Pb7STe6 in C2/m; sX-LDA; computed band gap: 0.82 eV
Sc3AlO6 in R3; evGW0@r2SCAN; strong-absorption onset (α = 10 μm⁻¹): 7.471 eV; spectral reflectance at 589 nm: 9.452 %; index of refraction at 589 nm: 1.888; extinction coefficient at 589 nm: 0.000; index of refraction at 193 nm: 2.209; extinction coefficient at 193 nm: 0.000
C8H4N2S2 in P21/c, at 4.5 GPa; r2SCAN+D4; cell volume per atom: 9.7 Å^3/atom [measured: C8H4N2S2 (P21/c) at ambient pressure: volume = 11.69 Å³/atom (153 K, diffraction)]
Co5Ni3Pd2 in Amm2; DFT (PBEsol); ρ: 9.983 g cm⁻³; avg. NN distance rNN: 2.467 angstrom; a-axis length: 4.070 angstrom; b-axis lattice constant: 2.544 angstrom; cell length c: 21.97 angstrom; average Pd-site bond length (12 nearest neighbors): 2.548 angstrom